Calculated properties

GGA-PBEsol predicts that ZrN (space group P63/mmc) has a volume of 12.3 Å³/atom. In experiments on ZrN (Fm-3m), the volume is 11.99 Å³/atom (diffraction).

r²SCAN predicts that SnZnPF (space group P4/mmm) has a calculated band gap of 0.00 eV.

SevenNet-l3i5 (machine-learned potential) gives Mg2GeSiO6 (space group Cc) (+3.6% uniaxial strain along [010], other dimensions held) an energy relative to the unstrained cell of 5.680 meV/atom and a uniaxial stress, positive in tension of 4.039 GPa.

CHGNet 0.3.0 (machine-learned potential) gives ordered La₄N₂S₁.₅Se₁.₅ (space group Pm) ((001) plane strained biaxially by -2.25%) an energy relative to the unstrained cell of 5.527 meV/atom and a mean in-plane stress, positive in tension of -1.502 GPa.

GGA-PBEsol predicts that RbBSe3 (space group P21/c) (-0.8% biaxial strain in the (100) plane) has a volume of 26.1 Å³/atom. Experiment gives unstrained RbBSe3 (P21/c) a volume of 26.77 Å³/atom (diffraction).

vdW-DF-cx gives AlClInP (space group R3m) (in the AuAlPCl lattice) a density of states within about 0.2 eV of the Fermi level of 0.136 states/eV per atom.

LDA gives a 2D sheet of ordered WSe₁.₅Te₀.₅ (isotropic in-plane strain of +3.2%) (remark: doubtful) an ionization potential of 4.93 eV.

SevenNet-l3i5 (machine-learned potential) gives MoNbS₄ (space group Cm) (remark: doubtful: it includes the strain energy of another functional's geometry) a formation energy of -0.93 eV/atom.

GGA-PBEsol predicts that Na₂GeO₃ (sodium germanate) (space group Cmc2₁) has a lattice constant a of 10.88 Å, a lattice constant b of 6.251 Å, a lattice constant c of 4.911 Å, a density of 3.314 g/cm³ and a mean distance to the nearest neighbour of 1.931 Å. In experiments on Na2GeO3 (Cmc21), a = 10.85, b = 6.21, c = 4.91 Å (diffraction, on the paper's own axes) and the density is 3.31 g/cm³ (orthorhombic).

GGA-PBE predicts that zinc-blende InP (space group F-43m) has an electron effective mass of 0.04 m_e. Measurements on it find an electron mass of 0.08 m_e (cubic).

rev-vdW-DF2 predicts that ordered GaTe₀.₅Se₀.₅ (space group R3m) ((0001) plane strained biaxially by -2.4%) has an energy relative to the unstrained cell of 9.629 meV/atom and a mean in-plane stress, positive in tension of -2.358 GPa.

MACE-MPA-0 (machine-learned potential) predicts that CdCoMgO₃ (space group P3m1) has an elastic constant C44 of 20.34 GPa.

GGA-PBEsol gives F₆GaLiPd (space group P-31c) a volume of 11.3 Å³/atom.

revTPSS predicts that Sc3InYN5 (space group R3m) has a hole mass (harmonic mean over directions) of 0.406 m_e.

GGA-PBE predicts that alarsite (aluminum arsenate) has a volume of 14.6 Å³/atom. Measurements on AlAsO4 (P3121) find a volume of 13.68 Å³/atom (diffraction).

GGA-PBEsol gives beta-germanium nitride (space group P6₃/m) ((0001) plane strained biaxially by +1.2%) a lattice constant a of 8.191 Å, a lattice constant c of 3.081 Å, a density of 5.082 g/cm³, a mean distance to the nearest neighbour of 1.855 Å, a shortest distance from N to its first shell of neighbours of 1.854 Å and a longest distance from N to its first shell of neighbours of 1.873 Å. In the lab, unstrained Ge3N4 (hexagonal) shows a density of 5.25 g/cm³ (powder, 298 K). In the lab, unstrained Ge3N4 (β, P63/m) shows a = 8.038, c = 3.074 Å.